Computed values

crystal; symmetry; theory; largest single-site spin moment (m_max) [Bohr magnetons]; experiment
CsMnMo2O8; P-1; PBE+U; 3.830; -
CrSBr; Pmmn; vdW-DF-cx; 2.871; ordered moment 3.09 μB (for Cr, at 1.8 K, by neutron diffraction, on a powder)
orthorhombic CsNaCrO3; #63; r²SCAN; 2.040; -
ilmenite-type MnSnO3; R-3; SCAN; 4.510; -
tetragonal Sr2Eu2Pd7Sn9; #115; PBE+U; 6.730; -
orthorhombic MnCoF4; #35; PBE; 4.544; -
hexagonal Rb2Mn3SnO9; #176; r²SCAN; 2.900; -
NbFeSi; Pnma; PBE; 0.000; -